We ran PBE on rhombohedral Pb2CGe (R3m, No. 160) (remark: doubtful) and found that its mean Fermi velocity ⟨vF⟩ is 6.747 10⁵ m/s. When hexagonal W2Mo5N7 (P-6m2, No. 187) is calculated with LAK, the DOS within ~0.4 eV of EF is 0.553 states/eV per atom. Measurements on GeTe (R3m) at ambient pressure find an optical gap of 0.8 eV (crystalline, approximate absorption edge, probably Burstein-shifted above the true gap). When alpha-GeTe (R3m) (at 3 GPa) is calculated with PBE0 (remark: doubtful: the step to a band edge, which was taken from another method's bands, may not hold here), the calculated VBM–CBM gap is 1.0 eV. When tetragonal NbRh (P4/mmm, No. 123) is calculated with PBE, the DOS within ~0.2 eV of EF is 0.850 states/eV per atom and the mean Fermi velocity ⟨vF⟩ is 5.898 10⁵ m/s. We ran HSE06 on cubic LaSnAlTiO6 (F-43m, No. 216) (-3.6% uniaxial strain along [001], other dimensions held) and found that its calculated VBM–CBM gap is 2.6 eV. Experiment gives unstrained TiSe (Pnma) a volume of 17.56 Å³/atom (diffraction). We ran PBEsol on orthorhombic TiSe (Pnma, No. 62) (+2.4% uniaxial strain along [100]) and found that its volume is 17 Å^3/atom. We ran PBEsol on monoclinic GeSi2N4 (Cc, No. 9) (-1% biaxial strain in the (001) plane) (remark: doubtful) and found that its direction-averaged hole mass mh (harmonic mean) is 1.305 m_0. When monoclinic ordered Sc0.25Ga0.25Al0.5N (Cm, No. 8) (-1.5% uniaxial strain along [010]) is calculated with PBEsol, the calculated VBM–CBM gap is 3.0 eV. We ran GLLB-SC on monoclinic ordered Ge0.5Si0.5O2 (C2, No. 5) and found that its electron effective mass is 0.65 m_0. When cubic ordered SrZr0.5Ti0.5O3 (Fm-3m, No. 225) is calculated with r2SCAN, the volume is 13 Å^3/atom. When InGa3Se4 (P3m1) (-1.5% uniaxial strain along [11-20]) is calculated with PBE+D3(BJ), the average transverse strain is 0.369 %. We ran RPBE on eta-Hf3N2 (R-3m) (+1% uniaxial strain along [0001]) and found that its volume is 14 Å^3/atom. We ran WC on rock salt ScN and found that its DOS within ~0.2 eV of EF is 0.028 states/eV per atom. We ran PET-OMat-S (machine-learned potential) on cubic ordered Ba0.5Sr0.5Hf0.5Ti0.5O3 (F-43m, No. 216) (+2.4% biaxial strain in the (110) plane) and found that its energy relative to the unstrained structure is 12.85 meV/atom and its average in-plane stress (tensile positive) is 5.595 GPa. When trigonal ordered Cd0.5Mg0.5S0.5Se0.5 (P3m1, No. 156) (+0.75% biaxial strain in the (0001) plane) is calculated with HSE06@PBE, the calculated lowest direct bandgap is 2.486 eV. When L12 MnZn3 (Pm-3m, No. 221) is calculated with PBE (remark: not the ground state), the bulk modulus K is 84 GPa. We ran GLLB-SC on orthorhombic SnC2O6 (C222, No. 21) and found that its calculated lowest direct bandgap is 4.817 eV. When L10 NiFe (P4/mmm) (-0.5% biaxial strain in the (001) plane) is calculated with PET-OMat-S (machine-learned potential) (remark: without LO-TO splitting), the ω_max(Γ) is 285 cm-1. When CdZnSn2O6 (R3) (R3 order with 50% unlike pairs) is calculated with PBEsol, the formation energy per atom is -1.5 eV/atom. When trigonal ordered TiSe0.75Te1.25 (P3m1, No. 156) (on the lattice of Mo4Se3Te5) is calculated with rev-vdW-DF2, the calculated VBM–CBM gap is 0.0 eV. We ran PBE on monoclinic ordered Ga0.75Al0.25P0.75As0.25 (Cm, No. 8) (+0.8% biaxial strain in the (001) plane) and found that its a is 7.930 angstrom, its cell parameter along the b axis is 7.931 angstrom, its unit cell dimension c is 6.798 angstrom, its ρ is 3.863 g/cc, its average nearest-neighbor distance ⟨dNN⟩ is 2.400 angstrom and its shortest bond length from Al to its first coordination sphere is 2.384 angstrom. When trigonal ordered MoS1.5Se0.5 (P3m1, No. 156) is calculated with rev-vdW-DF2, the ρ is 5.502 g/cc, the average nearest-neighbor distance ⟨dNN⟩ is 2.432 angstrom, the a is 3.200 angstrom, the unit cell dimension c is 12.49 angstrom and the mean Mo-site bond distance (CN = 6) is 2.442 angstrom. We ran Stillinger-Weber (force field) on orthorhombic ordered ZnS0.6Se0.2Te0.2 (Imm2, No. 44) (-0.5% biaxial strain in the (001) plane) and found that its energy relative to the unstrained structure is 0.431 meV/atom and its average in-plane stress (tensile positive) is -0.630 GPa. When orthorhombic ordered Ca0.5Sr0.5SnO3 (Amm2, No. 38) is calculated with PBEsol, the energy relative to the P4/mmm phase is -9.60 meV/atom. We ran PET-OMat-S (machine-learned potential) on fcc NiH and found that its Hill-averaged shear modulus GH is 59.05 GPa, its aggregate Young's modulus Y (VRH) is 161.8 GPa, its C11 is 273.8 GPa, its C12 is 175.5 GPa, its C44 is 66.73 GPa and its polycrystalline Poisson's ratio ν (Hill average) is 0.370. When monoclinic Mg2V3FeO8 (C2/m, No. 12) is calculated with PBE+U, the formation energy per atom is -2.6 eV/atom. We ran CHGNet 0.3.0 (machine-learned potential) on CdZnTe2 (P3m1) (+1.5% biaxial strain in the (0001) plane) and found that its wavenumber of the lowest-lying optical phonon at the Brillouin zone centre (negative if imaginary) is 18.37 cm-1. When hexagonal NiCu (P-6m2, No. 187) is calculated with LAK (remark: doubtful: it includes the strain energy of another functional's geometry), the formation energy per atom is 0.1 eV/atom. Experiment gives LaNi2Si (R-3m) a volume of 17.63 Å³/atom (293 K, diffraction). When rhombohedral LaNi2Si (R-3m, No. 166) is calculated with CHGNet 0.3.0 (machine-learned potential), the volume is 17 Å^3/atom. When orthorhombic ordered Hf0.25Ti0.25Zr0.5S2 (C222, No. 21) is calculated with PBE, the calculated lowest direct bandgap is 0.161 eV. When hexagonal Cu4Ga2O7 (P63/mmc, No. 194) is calculated with PBEsol, the formation energy per atom is -1.0 eV/atom. We ran HSE06 on a 2D sheet of WSSe (-1.5% biaxial strain in its plane) (remark: doubtful) and found that its electron affinity is 3.8 eV.